DFT (PBEsol) predicts that Ga2Ca3O6 [I4/mmm, tetragonal] (under an applied pressure of 3 GPa) has a lowest Γ-point phonon frequency excluding acoustic modes (imaginary reported as negative) of 77.79 cm⁻¹, a mean electronic dielectric constant ε∞ of 4.083, an orientationally averaged refractive index in the long-wavelength limit of 2.021 and an optical birefringence (extraordinary minus ordinary) of -0.051. DFT (r2SCAN) predicts that Ba3As6N8O6 [P-3, trigonal] has an atomic volume of 14.9 Å3/atom. PET-OMat-S (machine-learned potential) gives InIrFeZr [F-43m, cubic] a Hill-averaged shear modulus GH of 70.54 GPa, a Young's modulus (Voigt–Reuss–Hill average) of 183.4 GPa, a C11 of 221.0 GPa, a C12 of 118.4 GPa, a C44 of 87.32 GPa and a ν (Hill average) of 0.300. DFT (PBEsol) gives D022 Ni3Ta [I4/mmm, tetragonal] (under biaxial strain of -2.4% in the (001) plane) (remark: without LO-TO splitting) a highest-frequency Γ mode without LO–TO splitting of 278 cm⁻¹. DFT (r2SCAN) gives Cr3VB8 [P6/mmm, hexagonal] a density of states within about 0.4 eV of the Fermi energy of 0.325 states/eV per atom, a spin polarization around the Fermi energy of 16.82 %, a highest zone-center phonon frequency of the computed cell of 919.1 cm⁻¹, a largest local spin magnetic moment μ_spin of 2.057 Bohr magnetons and an E_mix (ref. VB2 and CrB2, both P6/mmm) of -4.470 meV/atom. GFN1-xTB (tight binding) gives Ag4NaI5 [I4/mmm, tetragonal] a hole effective mass mh* harmonically averaged over directions of 0.503 m_0, a Hill-averaged shear modulus GH of 16.43 GPa, a Young's modulus (Voigt–Reuss–Hill average) of 44.46 GPa, a C11 of 69.38 GPa and a C12 of 47.65 GPa. DSH gives CuCdAlS3 [Cm] (+1% biaxial strain in the (001) plane) a calculated Eg^dir of 2.656 eV. DFT (r2SCAN) gives BaZnAg3 [I4mm] a ΔHf of -0.19 eV atom⁻¹. DFT (r2SCAN) predicts that Al3Ag2Sr [P6/mmm, hexagonal] (constrained to the SrPd2Al3 lattice) has a lowest Γ-point phonon frequency excluding acoustic modes (imaginary reported as negative) of 112.5 cm⁻¹. hybrid DFT (HSE06) gives AuPt4 [I4/m, tetragonal] (remark: doubtful: it relaxed to a cell whose proportions differ from the given one's by over 8%) a density of states within about 0.4 eV of the Fermi energy of 0.632 states/eV per atom. DFT (PBEsol) gives Zn4HfY [P4/mmm, tetragonal] a density of states within about 0.2 eV of the Fermi energy of 0.576 states/eV per atom, a Hill-averaged shear modulus GH of 45.50 GPa, a Young's modulus (Voigt–Reuss–Hill average) of 116.8 GPa, a C11 of 117.3 GPa, a C12 of 72.42 GPa and a C13 of 74.82 GPa. PET-OMat-S+D3(BJ) (machine-learned potential) gives Na4Ag2BrCl5 [Cmmm] a transverse elastic wave velocity in the polycrystal of 1.988 km/s and a Debye temperature from elastic wave velocities of 236.5 K. DFT (r2SCAN) gives HfCs2Cl4Br2 [C2/m, monoclinic] (under biaxial strain of +2% in the (100) plane) an atomic volume of 34.0 Å3/atom. DFT (PBEsol) predicts that SnGe5 [Imm2, orthorhombic] (under biaxial strain of +4.5% in the (010) plane) has an atomic volume of 26.4 Å3/atom. Experiment gives unstrained CdTe (F-43m) a highest zone-centre phonon of 141 cm⁻¹ (Raman scattering). DFT (LDA) predicts that wurtzite CdTe [P63mc] (+4.5% shear strain between [11-20] and [1-100]) (remark: without LO-TO splitting) has a highest-frequency Γ mode without LO–TO splitting of 160 cm⁻¹. DFT (r2SCAN) gives BiOsBa2O6 [R-3, rhombohedral] (under an applied pressure of 6 GPa) (remark: not the ground state) a largest local spin magnetic moment μ_spin of 1.604 Bohr magnetons. HSE03 gives Si3C [R3m, rhombohedral] (under an applied pressure of 10 GPa) a calculated bandgap of 0.00 eV. DFT (PBEsol) gives SnCdSiO5 [C2/c, monoclinic] (remark: without LO-TO splitting) a highest-frequency Γ mode without LO–TO splitting of 929 cm⁻¹. hybrid DFT (HSE06) gives La2O2Se [I4/mmm, tetragonal] (under biaxial strain of -1% in the (001) plane) a calculated Eg^dir of 3.596 eV. PET-OMat-S (machine-learned potential) gives GaCuV2 [P4/mmm, tetragonal] a ΔHf of -0.12 eV atom⁻¹. DD-r2SCANH gives Cu3KSe2 [P-3m1, trigonal] (constrained to the RbCu3Se2 lattice) a calculated Eg^dir of 2.910 eV. r2SCAN+rVV10 gives Hf3Zr3Rh4Cu2 [I4/mmm] a density of states within about 0.4 eV of the Fermi energy of 0.750 states/eV per atom and an E_mix (ref. Hf3Rh2Cu and Zr3Rh2Cu, both P4/mmm) of 0.807 meV/atom. MACE-MPA-0 (machine-learned potential) predicts that Fe4MgCaO6 [C2/m, monoclinic] (remark: doubtful: the cell and its end members may not have kept one structure) has an E_mix (ref. MgFe2O3 and CaFe2O3, both Immm) of -0.286 meV/atom. GW (G0W0 from LDA) gives Be4CsP3 [P4/mmm, tetragonal] (+2% uniaxial deformation along [100]) a calculated Eg^dir of 1.553 eV. DFT (PBEsol) predicts that CaBrF [F-43m, cubic] has a static εr of 43.0. r2SCAN+rVV10 predicts that VSTe [P-6m2, hexagonal] has a ΔHf of -0.68 eV atom⁻¹. hybrid DFT (HSE06) predicts that Mg3Te2S [Cc, monoclinic] (under biaxial strain of +1.5% in the (001) plane) has a calculated Eg^dir of 2.991 eV. DFT (r2SCAN) predicts that Cr3Si [Fm-3m, cubic] (+1.6% uniaxial deformation along [001]) (remark: doubtful; without LO-TO splitting) has a highest-frequency Γ mode without LO–TO splitting of 357 cm⁻¹. DFT (PBEsol) gives Ge2Si [P-3m1, trigonal] (under biaxial strain of +0.75% in the (0001) plane) a calculated bandgap of 0.29 eV. DFT (r2SCAN) gives GaAlSc6Si4 [C2/m, monoclinic] (under biaxial strain of -1.6% in the (001) plane) an atomic volume of 18.2 Å3/atom. DFT (r2SCAN) predicts that CdBa2B2O6 [C2/m, monoclinic] (+1% uniaxial deformation along [010]) has an energy relative to the unstrained structure of 0.685 meV/atom and a stress along the uniaxial loading direction (positive for tension) of 1.614 GPa. hybrid DFT (HSE06) gives CaPtPb2O6 [Cmmm] (+3% uniaxial strain along [100]) a calculated bandgap of 0.00 eV.